Task: estimate the HSE06 hybrid DFT result for the point defect As_S (next to 5 Gd) in GdS2 (P21/c, No. 14) (on 1 of 16 sublattice sites).
Answer: computed widest gap near the Fermi level 0.555 eV, computed gap between filled and empty levels 0.555 eV, net spin moment of the cell 55 μB and largest spin moment on one atom 6.868 μB

In experiments on undoped ZnTe (cubic, F-43m), the band gap is 2.2 eV (298 K).
Q: What does r2SCAN meta-GGA give for the point defect In_Zn (site 1 of 2) in ZnTe (Pmmn, No. 59) (on 1 of 12 sublattice sites)?
A: The computed widest gap near the Fermi level is 1.047 eV and the computed gap between filled and empty levels is 0.000 eV.

Task: estimate the r2SCAN meta-GGA result for the point defect Cu_i^× in B3 TiC (supercell of 54 atoms) (remark: doubtful).
Answer: computed widest gap near the Fermi level 0.611 eV

Q: What does BEEF-vdW give for the point defect Zr_La in LaCuO3 (Ama2, No. 40) (on 1 of 8 sublattice sites)?
A: The computed widest gap near the Fermi level is 0.772 eV and the computed gap between filled and empty levels is 0.045 eV.

Task: estimate the vdW-DF-cx result for rhombohedral BiAlO3.
Answer: computed widest gap near the Fermi level 3.018 eV and computed gap between filled and empty levels 3.018 eV

Measurements on undoped GaP0.5As0.5 (alloy, F-43m) find a band gap of 2.05 eV.
Q: What does HSE06 hybrid DFT give for the point defect O_P (site 1 of 2) in Ga2PAs (Cm, No. 8) (biaxial ε∥ = +2% in (010) ({110} in cubic indices), 12.5% O)?
A: The computed widest gap near the Fermi level is 0.432 eV and the computed gap between filled and empty levels is 0.000 eV.

Task: estimate the DD-r2SCANH result for the point defect Ba_U^× in Ba2CaUO6 (P21/c, No. 14) (supercell of 40 atoms) (remark: doubtful).
Answer: computed widest gap near the Fermi level 1.666 eV

Q: What does HSE06 hybrid DFT give for Ba substituting for Cs in Cs2Sb2Al2O7 (P-3m1) (1 in 6)?
A: The computed widest gap near the Fermi level is 4.385 eV and the computed gap between filled and empty levels is 0.000 eV.

Q: What does M06-SX give for Ag2TeI4 (I4/m, No. 87)?
A: The computed widest gap near the Fermi level is 2.822 eV and the computed gap between filled and empty levels is 2.822 eV.

Q: What does DFT-LDA give for the point defect Ca_Sc in Sc2InAlN4 (Cmmm, No. 65) (on 1 of 8 sublattice sites)?
A: The computed widest gap near the Fermi level is 1.036 eV and the computed gap between filled and empty levels is 0.000 eV.

Task: estimate the HSE06 hybrid DFT result for the point defect V_O^× (site 1 of 3) in Sr2CuP2O8 (C2/m, No. 12) (supercell of 26 atoms) (remark: not the ground state; doubtful).
Answer: computed widest gap near the Fermi level 2.353 eV

Experimentally, Ag2SnTe3 (phase not stated) has a band gap of 0.08 eV (thermal gap, transport).
Q: What does DFT-LDA give for Ag2SnTe3 (Fdd2)?
A: The computed widest gap near the Fermi level is 0.616 eV.

Task: estimate the GGA-PBEsol result for the point defect As_Cd in CdIn2O4 (I41/amd, No. 141) (on 1 of 4 sublattice sites).
Answer: computed widest gap near the Fermi level 0.736 eV and computed gap between filled and empty levels 0.000 eV

Task: estimate the HSE06 hybrid DFT result for In3Ga2AlAs6 (Pm, No. 6).
Answer: computed widest gap near the Fermi level 0.703 eV and computed gap between filled and empty levels 0.703 eV

When undoped MgB7 (Imma) is measured, the band gap is 1.9 eV (single crystal, UV-vis spectroscopy).
Task: estimate the r2SCAN meta-GGA result for the point defect Be_Mg (2-fold site) in MgB7 (C2/m, No. 12) (on 1 of 8 sublattice sites).
Answer: computed widest gap near the Fermi level 1.416 eV and computed gap between filled and empty levels 1.416 eV

Q: What does r2SCAN+D3(BJ)-ATM give for the point defect Ta_Cu in delafossite CuAlO2 (R-3m, No. 166) (6.25% Ta doping)?
A: The computed widest gap near the Fermi level is 0.683 eV and the computed gap between filled and empty levels is 0.283 eV.

Q: What does DD-r2SCANH give for wurtzite-stannite Cu2HgSiS4?
A: The computed widest gap near the Fermi level is 1.591 eV and the computed gap between filled and empty levels is 1.591 eV.

Experimentally, HfS1.6Se0.4 (alloy, P-3m1) has a band gap of 1.73 eV (300 K, optical absorption edge).
Task: estimate the HSE06+D3(BJ) result for Hf5S8Se2 (P3m1).
Answer: computed widest gap near the Fermi level 1.348 eV and computed gap between filled and empty levels 1.348 eV

Task: estimate the HSE06 hybrid DFT result for Al5N3O3 (Pmm2).
Answer: computed widest gap near the Fermi level 5.040 eV and computed gap between filled and empty levels 5.040 eV

Experiment gives AlN (P63mc) a band gap of 6.1 eV.
Q: What does HISS give for AlN?
A: The computed widest gap near the Fermi level is 6.769 eV and the computed gap between filled and empty levels is 6.769 eV.

Task: estimate the DD-RSH-CAM result for the point defect Pb_Al in WAlO4 (C2/m, No. 12) (on 1 of 6 sublattice sites).
Answer: computed widest gap near the Fermi level 2.036 eV, computed gap between filled and empty levels 2.036 eV, net spin moment of the cell 1 μB and largest spin moment on one atom 0.516 μB

Task: estimate the HSE06 hybrid DFT result for a neutral Pb-on-Sn antisite in CaPbSn2O6 (Amm2) (30-atom cell).
Answer: computed widest gap near the Fermi level 2.760 eV and computed gap between filled and empty levels 2.760 eV

Task: estimate the HSE06 hybrid DFT result for a nanosheet of TaWReS6.
Answer: computed widest gap near the Fermi level 1.929 eV and computed gap between filled and empty levels 1.929 eV

Task: estimate the r2SCAN meta-GGA result for the point defect V_Tl^× in Tl2PdClBr3 (Amm2, No. 38) (supercell of 28 atoms).
Answer: computed widest gap near the Fermi level 1.053 eV and computed gap between filled and empty levels 0.000 eV

Q: What does MGGAC give for a neutral S vacancy (site 2 of 3) in W2S3Te (P2/m) (24-atom cell)?
A: The computed widest gap near the Fermi level is 0.445 eV and the computed gap between filled and empty levels is 0.445 eV.

Q: What does HSE12s give for the point defect Y_Os^× in Ra2YOsO6 (I4/mmm, No. 139) (supercell of 40 atoms) (remark: not the ground state; doubtful: the run may have ended in a false, metastable or unconverged electronic or spin state)?
A: The computed widest gap near the Fermi level is 0.623 eV, the net spin moment of the cell is 1 μB and the largest spin moment on one atom is 0.264 μB.

Q: What does HSE06 hybrid DFT give for In2AlAsSb2 (I-4m2, No. 119)?
A: The computed widest gap near the Fermi level is 0.705 eV and the computed gap between filled and empty levels is 0.705 eV.

Task: estimate the HSEsol result for Ca2MgO3 (Immm, No. 71).
Answer: computed widest gap near the Fermi level 5.725 eV and computed gap between filled and empty levels 5.725 eV

When CuGaTe2 (I-42d) is measured, the band gap is 1.2 eV.
Task: estimate the HSE06 hybrid DFT result for chalcopyrite CuGaTe2 (I-42d).
Answer: computed widest gap near the Fermi level 1.324 eV and computed gap between filled and empty levels 1.324 eV

Task: estimate the WC result for Zn substituting for Ga (site 2 of 3) in ScGa3Al3N7 (R3m) (16.7% Zn) (remark: doubtful: the moment doesn't fit the electron count, so bands are partly filled on this k-mesh).
Answer: computed widest gap near the Fermi level 0.588 eV and computed gap between filled and empty levels 0.000 eV

Q: What does rVV10 give for Ge substituting for C in AgNCO (P21/m) (6.25% Ge) (remark: doubtful: the cells may differ in a second way, such as a distortion that only some of them made, so their differences needn't come from the stated change)?
A: The computed widest gap near the Fermi level is 1.900 eV and the computed gap between filled and empty levels is 1.900 eV.

Q: What does HSE06+D3(BJ) give for the point defect V_Se^× (site 1 of 3) in In3GaSe3S (R3m, No. 160) (supercell of 32 atoms)?
A: The computed widest gap near the Fermi level is 0.932 eV and the computed gap between filled and empty levels is 0.932 eV.